First-principles data

Hg6S3Se2Te [Cm] was studied in PBE (remark: doubtful: it includes the strain energy of another functional's geometry), where its heat of formation equals -0.2 eV per atom. platinum ditelluride [P-3m1] was studied in optB86b-vdW, where its V/N equals 25 Å3/atom. In experiments on it, the volume is 24.43 Å³/atom (diffraction). Within PBEsol, HfTiZr2O8 [I-42m] (under biaxial strain of +2.25% in the (001) plane) is found to have an energy relative to the unstrained structure of 16.78 meV/atom and a mean in-plane normal stress in the tension-positive convention of 10.68 GPa. Within HSE06@PBE, HfO2 [Pca21] (+3% biaxial strain in the (001) plane) is found to have a calculated minimum direct band gap of 6.500 eV. When unstrained HfO2 (monoclinic, P21/c) is measured, the smallest direct gap is 5.61 eV (powder, 300 K, diffuse reflectance).